Formula & Symmetry & System & Theory & Result & lab value \\
\hline
Y$_6$MgSi$_2$S$_{14}$ & #143 & - & r2SCAN meta-GGA & E$_{form}$ -1.93 eV per atom & - \\
CdGaSbTe & #160 & start: HSE06 & G0W0@HSE06 & lowest direct HSE06+G0W0 bandgap 0.80 eV; minimum direct gap minus fundamental gap (G0W0 on HSE06) 0.00 eV & - \\
LiTeBr$_4$ (011) surface & #66 & - & r²SCAN+rVV10 & surface energy σ 0.14 J/m² & - \\
AcC$_2$ & #139 & - & r²SCAN+rVV10 & shear modulus G 39 GPa; elastic modulus 102 GPa & - \\
Tl$_2$ZnGeTe$_4$ & #121 & - & HSE06 with spin-orbit coupling where it matters, averaged at 300 K, over all directions & direction-averaged hole mass from HSE06 0.57 mₑ & - \\
TiNi2Rh & P4/mmm & - & r2SCAN meta-GGA & magnetic moment 0.18 μB/atom & - \\
spessartine garnet Mn$_3$Al$_2$Si$_3$O$_{12}$ & - & - & r²SCAN+U, with HSE06's ε∞ & highest zone-centre vibrational frequency including the LO shift 1030 cm⁻¹ & - \\
B1 calcium telluride & - & - & HSE06 hybrid DFT & theoretical electronic band gap 2.29 eV & optical gap 4.1 eV \\
MnSn$_7$O$_{16}$ & #71 & - & r²SCANh & atomic volume 11.6 Å³ per atom & - \\
paramelaconite (Cu$_4$O$_3$) & - & - & r2SCAN meta-GGA & shear modulus G 23 GPa; elastic modulus 66 GPa & - \\
CaGeSe2 & P21/c & - & r²SCAN+rVV10 & closest approach in energy of the next band to the lowest conduction band in the vicinity of the CBM 0.05 eV; lightest principal electron mass 0.12 mₑ; m*$_e$ along the heaviest axis 0.52 mₑ; splitting between the spin-up and spin-down conduction band minima 0.00 eV; energy separation to the next conduction band at the CBM 0.24 eV; smallest energy separation to the next band among states near the valence band maximum 0.02 eV & - \\
GdIrIn & #189 & - & r2SCAN meta-GGA & mass density 11.92 g/cm3; formation energy ΔE$_{cp}$ relative to the most competing phases -11 meV/atom; crystal binding energy relative to isolated atoms 5.27 eV per atom; density of states at the Fermi level 0.65 per eV per atom & - \\